Sr3CuGe2 (Pnma), (001) surface plane by r2SCAN+rVV10 => surface formation energy 0.8 J/m^2
Ca2Nd2FeNb3O14 (P2/c) by r2SCAN meta-GGA => atomic volume 13 Å³/atom
Zr3TlC (Pm-3m) by r2SCAN meta-GGA => mean specific surface energy of the Wulff polyhedron 1.80 J/m^2, relative area of the most exposed facet family in the Wulff construction 54 %, Wulff shape flatness 1, elongation ratio of the Wulff shape 1, sphericity (Wulff construction) 0.94, formation energy ΔE_f for a 5 nm crystallite -0.260 eV per atom
TaVO4 (I41md) by r2SCAN+U => calculated E_gap 1.3 eV
cubic double perovskite barium yttrium niobate by r2SCAN meta-GGA => calculated E_gap 3.5 eV; vs experiment: band gap = 3.8 eV (powder, diffuse reflectance)
Cs2AgNbSe4 (Fddd) by HSE06 hybrid DFT => calculated E_gap 2.7 eV
Cu2CdO4 (I41/a), (101) surface by r2SCAN meta-GGA (remark: may be polar) => surface formation energy 1.5 J/m^2
marcasite-type nickel diantimonide, (101) surface plane by the study of adsorption in HSE06 (starting from r2SCAN's structures) => H adsorption energy (HSE06) 0.35 eV, Cl adsorption energy (HSE06) -0.15 eV, hydrogen adsorption energy minus chlorine adsorption energy with the HSE06 hybrid functional 0.50 eV
TlIn2GaSe4 (I222) by r2SCAN meta-GGA => E_form -0.6 eV per atom
Mg2Rh (I4/mmm), neutral point defect V_Mg by r2SCAN meta-GGA => change in net spin moment caused by a single vacancy 0.00 μB
Ru2IrO6 (P321) by r2SCAN meta-GGA => E_form -1.0 eV per atom
kesterite Ag2CdSnSe4 by r2SCAN+rVV10 => E_form -0.4 eV per atom; vs experiment: Ag2CdSnSe4 (orthorhombic, Cmc21): formation enthalpy = -300.8 kJ/mol (298 K, EMF)
Ga4SnSb2Te (I-42m), (103) surface plane by r2SCAN meta-GGA => surface formation energy 0.6 J/m^2
indium(II) telluride (Fm-3m), (111) surface plane by RPBE => surface formation energy 0.1 J/m^2
LiCaBi (Pnma) by the study of doping limits (r2SCAN+rVV10, against HSE06's band edges) => CBM energy minus n-type Fermi-level pinning energy -0.237 eV, p-type Fermi-level pinning energy above the valence-band maximum -1.11 eV
clinopyroxene magnesium metagermanate, ion: Cu, by: interstitial, directions: 1 by a search for hops corrected in HSE06 (with a learned potential, which alone relaxed some or all structures) => HSE06 diffusion barrier for interstitial copper along the most favourable path 1.23 eV
B35 CoSn, (0001) surface plane by r2SCAN meta-GGA => surface formation energy 1.1 J/m^2
zinc blende common salt by HSE06 hybrid DFT => calculated E_gap 6.2 eV; vs experiment: NaCl (NaCl structure, Fm-3m): band gap = 8.6 eV
InSbS3 (Pnma) by HSE06+D3 => atomic volume 22 Å³/atom
In6Te7 (P21/m) by HSE06 hybrid DFT => calculated E_gap 0.0 eV
SiTeS (P21/c) by r2SCAN+rVV10 => E_form -0.4 eV per atom
La3DyC8 (P4/mmm) by r2SCAN meta-GGA => bulk modulus B 102 GPa
BiWO4 (Cmcm) by r2SCAN meta-GGA => density 9.29 g/cm³, ΔE vs. competing phases 47 meV per atom, cohesive energy E_c 5.51 eV per atom, electronic DOS g(E_F) 0.19 per eV per atom
CdZn4Te4S (Imm2), point defect O_i by r2SCAN meta-GGA => binding energy (BE) of one additional O atom 0.48 eV, relaxation volume Ω_rel of an interstitial oxygen atom 11.3 Å^3, change in total magnetization of the cell upon insertion of one O atom 0.00 μB
Li2CdSn2 (I41/amd) by r2SCAN+rVV10 => net magnetization 0.0 μB/atom
Mn2Al2Ge (C2/m), (310) surface plane by r2SCAN meta-GGA => electron work function 4.5 eV
sylvanite (AgAuTe4) by HSE06 with spin-orbit coupling => decrease in the HSE06 bandgap on including SOC 0.00 eV
Zr2InN (P63/mmc) by DFT-LDA => modulus of rigidity (G) 89 GPa, elastic modulus 223 GPa
Fe7Co4Ga (C2/m), (221) surface plane by r2SCAN meta-GGA => electron work function 4.8 eV
Zr4PS5 (F222) by r2SCAN meta-GGA => mean specific surface energy of the Wulff polyhedron 0.60 J/m^2, relative area of the most exposed facet family in the Wulff construction 58.5 %, Wulff shape flatness 1.05, elongation ratio of the Wulff shape 1.14, sphericity (Wulff construction) 0.84, formation energy ΔE_f for a 5 nm crystallite -1.621 eV per atom
Zr3Ru4Ga (P4/mmm), tantalum dissolved at low concentration by r2SCAN meta-GGA => E_sol(Ta) -1.23 eV, solution energy of Ta referenced to its chemical potential at saturation 0.49 eV, V(cell with one Ta solute) − V(pristine cell) -3.3 Å^3
ScRu2Sb (Fm-3m), (331) surface by r2SCAN meta-GGA => electron work function 3.8 eV